Simulation summary

Formula  Space group  System  experiment  Functional  Remark  Result
trigonal CuSiF6  P-31c  -  -  SevenNet-0 (machine-learned potential)  -  elastic stiffness constant C11 66.84 GPa; elastic stiffness constant C12 23.92 GPa; elastic stiffness constant C13 22.59 GPa; elastic stiffness constant C33 108.5 GPa; elastic stiffness constant C44 -32.79 GPa
tetragonal Ga3N2As  I-4m2  -  -  GGA-PBEsol  -  compression modulus 127 GPa
trigonal Sc2C  P-3m1  (0001)-plane biaxial strain: -1.5%  -  OFR2  -  DOS near E_F (about ±0.2 eV) 0.760 states/eV per atom; average Fermi velocity 2.166 10⁵ m/s; total energy per atom referenced to zero strain 7.275 meV atom⁻¹; half-trace of the in-plane stress tensor (compression negative) -4.057 GPa
tetragonal Ta3PdAu2  P4/mmm  using the Ta3PdPt2 cell parameters  -  GGA-PBEsol  -  DOS near E_F (about ±0.2 eV) 0.627 states/eV per atom
rhombohedral CsIO3  R3m  -  -  GGA-PBEsol  -  directionally averaged hole effective mass (harmonic mean) 0.808 m_0
wurtzite-kesterite Ag2ZnSiS4  -  -  -  r²SCAN  -  effective mass of electrons 0.22 m_0
orthorhombic Cd3MnS3Se  Amm2  (001)-plane biaxial strain: +1%  -  PBEsol+DMFT  -  largest long-lived d-shell local moment in the paramagnetic state 4.791 μB; largest instantaneous d-shell magnetic moment 4.813 μB
rhombohedral Pb4SnS2Se3  R-3m  (0001)-plane biaxial strain: +2%  -  DFT-LDA  -  total energy per atom referenced to zero strain 5.365 meV atom⁻¹; half-trace of the in-plane stress tensor (compression negative) 1.586 GPa
Cs2PbF2Cl4  I4/mmm  -  -  PBEsol+D3  -  formation enthalpy -1.97 eV atom⁻¹
trigonal BaTiSe3  P3m1  under +3% shear between [0001] and [11-20]  -  GGA-PBEsol  without LO-TO splitting  top zone-centre optical mode 295 1/cm
HgInGa4Se8  P-42m  -  -  r²SCAN  -  formation enthalpy -0.57 eV atom⁻¹
Cd2Zn4SeTe5  P3m1  -  -  vdW-DF-C09  -  formation enthalpy -0.30 eV atom⁻¹
monoclinic Hf3Se4Te2  C2/m  -  -  PET-OMAD-S (machine-learned potential)  doubtful: it includes the strain energy of another functional's geometry  formation enthalpy -1.15 eV atom⁻¹
monoclinic Cu2SiS3  -  at 2.5 GPa  Cu2SiS3 (low-temperature form, Cc): a = 5.29, c = 10.156 Å (298 K, on the paper's own axes); Cu2SiS3 (low-temperature, Cc) at ambient pressure: density 3.63 g/cm³  HSE  -  a-axis length 6.286 Å; cell length b 11.12 Å; cell parameter along the c axis 6.240 Å; crystal density 4.021 g/cm^3; avg. NN distance r_NN 2.163 Å; distance from sulfur to the closest atom in its first coordination shell 2.079 Å
monoclinic Y4H11F  Cm  using the La4H11F cell parameters  -  N12-SX  doubtful: a control may not isolate what it is meant to, or may not be quite as described  calculated band gap 1.64 eV
ZrSn3S7Te  P3m1  -0.8% uniaxial strain along [1-100]  -  HSE  -  DOS near E_F (about ±0.4 eV) 0.122 states/eV per atom
triclinic C11H15CuCl2N2O2  P1  at 2 GPa  -  mTASK  -  calculated band gap 0.90 eV
monoclinic HfVW2O10  Cm  -  -  r²SCAN  -  a-axis length 7.701 Å; cell length b 7.577 Å; cell parameter along the c axis 6.617 Å; crystal density 6.737 g/cm^3; avg. NN distance r_NN 1.857 Å; angle β between the conventional lattice vectors a and c 104.8 deg
La4CoBiSb  Amm2  -1.5% uniaxial strain along [100]  -  MACE-MPA-0 (machine-learned potential)  -  atomic volume 29.8 A^3/atom
D019 WCo3  P63/mmc  -  volume 11.69 Å³/atom (diffraction)  r²SCAN  -  atomic volume 11.4 A^3/atom
tetragonal AuCu2Li  I-4m2  (110)-plane biaxial strain: +1.6%  -  r²SCAN  -  DOS near E_F (about ±0.2 eV) 0.251 states/eV per atom; average Fermi velocity 10.25 10⁵ m/s; total energy per atom referenced to zero strain 4.110 meV atom⁻¹; half-trace of the in-plane stress tensor (compression negative) 3.064 GPa
orthorhombic Nb4Ru2CoCu  Amm2  -  -  PBEsol+DMFT  -  calculated band gap 0.00 eV
CS2  R-3c  -  -  SCAN+rVV10  doubtful: it includes the strain energy of another functional's geometry  formation enthalpy 0.22 eV atom⁻¹
tetragonal SrRu2Ge2  I4/mmm  -  -  MACE-MPA-0 (machine-learned potential)  -  formation enthalpy -0.51 eV atom⁻¹